Calculated properties

compound  symmetry  functional  V/N [Å3/atom]  measured
B19 AuCd  Pmma, #51  GGA-PBEsol  18  volume = 18.27 Å³/atom (diffraction)
Au2NiSn  Fm-3m  r²SCAN  17  -